Within PET-OMAD-S (machine-learned potential), rhombohedral Al5As5Ga2Sb2 in R3m is found to have a K0 of 60 GPa. Ti3CoSi3Ge in Pm was studied in PET-OMat-S (machine-learned potential), where its K0 equals 140 GPa. Within CHGNet 0.3.0 (machine-learned potential), AuAg in P4/mmm is found to have a K0 of 98 GPa. In the lab, Co (Fm-3m) shows a bulk modulus of 182 GPa (300 K). cubic Co in Fm-3m was studied in LDA (remark: doubtful), where its K0 equals 262 GPa. trigonal AlInNSb in P3m1 was studied in PBEsol, where its K0 equals 71 GPa. trigonal GaInN3Sc in P-3m1 was studied in PET-OMAD-S (machine-learned potential), where its K0 equals 189 GPa. Within PBE, orthorhombic NbSi2Ti in Cmmm is found to have a K0 of 146 GPa. Experiment gives AgMg (Pm-3m) a bulk modulus of 68.6 GPa (beta', single crystal, 77 K, from single-crystal elastic constants). Within SevenNet-l3i5 (machine-learned potential), B2 AgMg is found to have a K0 of 63 GPa. Within MACE-MPA-0 (machine-learned potential), trigonal CN2Nb6 in P-31m (ordered P-31m structure with 33% unlike-atom pairs) is found to have a K0 of 252 GPa. Within LDA, trigonal MgSe2Zn in P3m1 is found to have a K0 of 59 GPa. Te2MoO9 in Cmmm was studied in PET-OMat-S (machine-learned potential), where its K0 equals 138 GPa. Within PET-MAD-S 1.6 (machine-learned potential), orthorhombic C2N2NbV3 in Pmm2 is found to have a K0 of 280 GPa.